Calculated properties

Ge₂NF [#39], 3 GPa by rev-vdW-DF2 → cell length a 7.642 Å, unit-cell edge length b 5.391 Å, c-axis length 5.477 Å, volumetric mass density 5.248 g/cm^3, mean nearest-neighbor separation 2.000 Å, minimum first-shell distance around Ge 1.951 Å
Ti₇HfSi₈ [#6], under uniaxial strain of -0.5% in the [010] direction by r²SCAN → cell length a 8.256 Å, unit-cell edge length b 3.634 Å, c-axis length 8.292 Å, volumetric mass density 5.106 g/cm^3, mean nearest-neighbor separation 2.483 Å, minimum first-shell distance around Hf 2.624 Å
CoPtNi6Si8 [Pm] by PBEsol → cell length a 5.133 Å, unit-cell edge length b 3.363 Å, c-axis length 11.27 Å, volumetric mass density 7.094 g/cm^3, mean nearest-neighbor separation 2.276 Å, conventional unit-cell parameter β 90.26 °
GeSiO₄ [#31] by PBE → cell length a 2.800 Å, unit-cell edge length b 8.749 Å, c-axis length 4.349 Å, volumetric mass density 5.134 g/cm^3, mean nearest-neighbor separation 1.828 Å
Ni₄V₈Y [#139] by PBE → cell length a 8.585 Å, c-axis length 4.899 Å
In5GaPAs5 [P3m1], +0.75% biaxial strain in the (0001) plane by PBEsol → cell length a 4.265 Å, c-axis length 20.68 Å, volumetric mass density 5.350 g/cm^3, mean nearest-neighbor separation 2.575 Å, minimum first-shell distance around P 2.546 Å, longest P–neighbour distance in the first coordination sphere 2.588 Å
AlGaPSb [#160], -1.5% (0001) biaxial strain by PBEsol → cell length a 4.038 Å, c-axis length 20.35 Å, volumetric mass density 4.326 g/cm^3, mean nearest-neighbor separation 2.432 Å, minimum first-shell distance around Ga 2.437 Å, longest Ga–neighbour distance in the first coordination sphere 2.632 Å
Ag₃Pd [#139], under uniaxial strain of -1.5% in the [001] direction by PBE → cell length a 4.149 Å, c-axis length 7.937 Å, volumetric mass density 10.45 g/cm^3, mean nearest-neighbor separation 2.871 Å, minimum first-shell distance around Ag 2.871 Å, longest Ag–neighbour distance in the first coordination sphere 2.934 Å
thallium bismuth sulfide (TlBiS₂) [#166] by r²SCAN → cell length a 4.121 Å, c-axis length 22.28 Å, volumetric mass density 7.261 g/cm^3, mean nearest-neighbor separation 2.937 Å [experiment: a = 4.15 Å (rhombohedral)]
TiHf₂GeO₈ [#3], under uniaxial strain of +1.5% in the [001] direction by r²SCAN → cell length a 5.425 Å, unit-cell edge length b 5.421 Å, c-axis length 5.776 Å, volumetric mass density 6.744 g/cm^3, mean nearest-neighbor separation 1.926 Å, minimum first-shell distance around Hf 2.031 Å
Zr₇P₄O₈ [#2], under uniaxial strain of +0.5% in the [010] direction by r²SCAN → cell length a 6.473 Å, unit-cell edge length b 6.773 Å, c-axis length 7.785 Å, volumetric mass density 4.809 g/cm^3, mean nearest-neighbor separation 2.202 Å, minimum first-shell distance around P 2.550 Å
GeZnSe₂ [#99], 6 GPa by rev-vdW-DF2 → cell length a 4.788 Å, c-axis length 3.486 Å, volumetric mass density 6.151 g/cm^3
LiGaS2 [P21], +3.6% uniaxial strain along [100] by PBEsol → cell length a 6.777 Å, unit-cell edge length b 6.159 Å, c-axis length 7.883 Å, volumetric mass density 2.842 g/cm^3, mean nearest-neighbor separation 2.288 Å, minimum first-shell distance around Ga 2.205 Å [experiment: unstrained LiGaS2 (Pna21): density 2.94 g/cm³ (calculated X-ray density)]
Al₉Sr₅ [#166], +1% (0001) biaxial strain by PBE → cell length a 5.925 Å, c-axis length 35.57 Å, volumetric mass density 3.137 g/cm^3, mean nearest-neighbor separation 2.981 Å, minimum first-shell distance around Al 2.716 Å, longest Al–neighbour distance in the first coordination sphere 3.467 Å [experiment: unstrained Al9Sr5 (R-3m): a = 5.881, c = 35.71 Å (diffraction)]
SnGe₃Te₄ [#166], +0.8% (101̄0) biaxial strain by PBEsol → cell length a 4.229 Å, c-axis length 42.03 Å, volumetric mass density 6.441 g/cm^3, mean nearest-neighbor separation 2.986 Å, minimum first-shell distance around Ge 2.965 Å, longest Ge–neighbour distance in the first coordination sphere 2.979 Å
B2 cesium iodide, 1.5 GPa by r²SCAN → cell length a 4.469 Å, volumetric mass density 4.834 g/cm^3, mean nearest-neighbor separation 3.870 Å, minimum first-shell distance around Cs 3.870 Å, longest Cs–neighbour distance in the first coordination sphere 3.870 Å, volumetric strain -9.126 % [experiment: CsI (CsCl type, Pm-3m) at ambient pressure: a = 4.57 Å (298 K); CsI (Pm-3m) at ambient pressure: density 4.51 g/cm³ (298 K, unactivated)]